{"compound": "Sb4GaN5", "space_group": "#160", "method": "DFT-PBEsol", "mass density [g/cm^3]": 5.710, "average nearest-neighbor distance [Å]": 2.092, "lattice parameter a [Å]": 3.233, "c [Å]": 60.40, "mean Sb-site bond distance (CN = 4) [Å]": 2.417}
{"compound": "ScCu2GaO4", "space_group": "#164", "method": "DFT (r2SCAN)", "Hill-averaged shear modulus GH [GPa]": 54.12, "VRH Young's modulus [GPa]": 145.8, "elastic modulus C11 [GPa]": 227.2, "elastic modulus C12 [GPa]": 84.92, "elastic modulus C13 [GPa]": 107.4}
{"compound": "LaBiAl2O6", "space_group": "#155", "method": "DFT-PBE", "ΔEf [eV atom⁻¹]": -2.65}
{"compound": "2H-CuInO2", "system": "external pressure of 8 GPa", "method": "PET-OMAD-S (machine-learned potential)", "enthalpy difference with respect to the P4mm structure [meV/atom]": -304.9}
{"compound": "TiSi", "space_group": "#65", "system": "biaxial ε∥ = +0.75%, (001) plane", "method": "DFT (r2SCAN)", "DOS within ~0.2 eV of EF [states/eV per atom]": 0.519, "strain energy [meV/atom]": 1.139, "average in-plane stress (tensile positive) [GPa]": 1.657}
{"compound": "ordered Mg2Sn0.5Si0.5O4", "space_group": "#216", "system": "biaxial ε∥ = -1.5%, (001) plane", "method": "DFT-PBE", "min. optical phonon freq. at Γ (imag. as negative) [cm-1]": 159.5, "relative permittivity εr (electronic contribution, averaged over directions)": 3.366, "n∞ (orientational average)": 1.835, "birefringence n∥ − n⊥ relative to the optic axis": 0.014}
{"compound": "ordered Cd0.25Zn0.75Se0.125S0.625Te0.25", "space_group": "#35", "system": "biaxial ε∥ = +1%, (001) plane", "method": "DFT-PBE", "cell volume per atom [Å^3/atom]": 24.4}
{"compound": "AgCu2Sn", "space_group": "#156", "method": "PET-MAD-S 1.6 (machine-learned potential)", "cell volume per atom [Å^3/atom]": 15.8}
{"compound": "AsSbSTe2", "system": "sheet, strained +3.2% along both in-plane axes", "method": "HSE06+D3(BJ)", "remark": "doubtful", "CBM depth below vacuum [eV]": 5.06}
{"compound": "Ag6TeSe5", "space_group": "#156", "system": "+0.75% strain applied along the [0001] axis", "method": "DFT-PBEsol", "DOS within ~0.4 eV of EF [states/eV per atom]": 0.336, "strain energy [meV/atom]": 0.255, "uniaxial tensile stress (negative in compression) [GPa]": 0.506}
{"compound": "CuScO2", "space_group": "P3m1", "system": "on the lattice of CuGaO2", "method": "DFT-PBE", "calculated E_gap [eV]": 0.00, "measured": "unstrained CuScO2 (3-layer polytype, R-3m): optical gap = 3.88 eV (powder, UV-vis absorption spectra)"}
{"compound": "TiNb3C2N2", "space_group": "#160", "system": "+1.5% strain applied along the [11-20] axis", "method": "PET-OMat-S (machine-learned potential)", "strain energy [meV/atom]": 2.707, "uniaxial tensile stress (negative in compression) [GPa]": 5.253}
{"compound": "KFe2As2", "space_group": "#139", "method": "DFT-PBEsol", "DOS within ~0.2 eV of EF [states/eV per atom]": 0.859, "spin polarisation near the Fermi level [%]": -64.34, "maximum local spin moment [μ_B]": 0.958}
{"compound": "PtNiAl3", "space_group": "#156", "system": "biaxial ε∥ = -1.5%, (11-20) plane", "method": "DFT-PBEsol", "DOS within ~0.2 eV of EF [states/eV per atom]": 0.209, "strain energy [meV/atom]": 6.469, "average in-plane stress (tensile positive) [GPa]": -4.812}
{"compound": "CsCl", "space_group": "#221", "system": "lattice parameters set to CsBr values", "method": "DFT (r2SCAN)", "calculated direct band gap [eV]": 5.399, "measured": "unstrained CsCl (CsCl type, Pm-3m): band gap = 8.3 eV (mostly low-temperature values)"}
{"compound": "BiSbTe3", "system": "sheet, -1.5% biaxial strain in its plane", "method": "PBE+D3", "CBM depth below vacuum [eV]": 4.20}
{"compound": "theta-TaN", "space_group": "P-6m2", "system": "+0.8% uniaxial strain along [1-100]", "method": "revPBE", "calculated E_gap [eV]": 0.00, "measured": "unstrained TaN (ε, hexagonal B35): band gap = 0 eV (a metal, no gap)"}
{"compound": "KMgAs", "space_group": "P4/nmm", "method": "DFT (r2SCAN)", "remark": "without LO-TO splitting", "highest Γ-point phonon frequency [cm-1]": 302}
{"compound": "SbNbC2", "system": "sheet, +2.4% uniaxial strain in its plane, at right angles to a shortest lattice vector", "method": "HSE06@PBE", "remark": "doubtful", "CBM depth below vacuum [eV]": 4.72}
{"compound": "trigonal Ge2Sb2Te5", "system": "+1% strain applied along the [11-20] axis", "method": "optB88-vdW", "me* [mₑ]": 0.11}
{"compound": "PdCrO2", "space_group": "#12", "system": "biaxial ε∥ = -0.75%, (010) plane", "method": "MACE-MPA-0 (machine-learned potential)", "cell volume per atom [Å^3/atom]": 11.9}
{"compound": "AlTaO4", "space_group": "P-4m2", "method": "hybrid DFT (HSE06)", "calculated E_gap [eV]": 4.63}
{"compound": "Na3CuO3", "space_group": "#136", "system": "biaxial ε∥ = -0.75%, (110) plane", "method": "B3LYP", "calculated E_gap [eV]": 3.07}
{"compound": "ScNaInHg", "space_group": "#129", "method": "DFT (r2SCAN)", "cell volume per atom [Å^3/atom]": 22.5}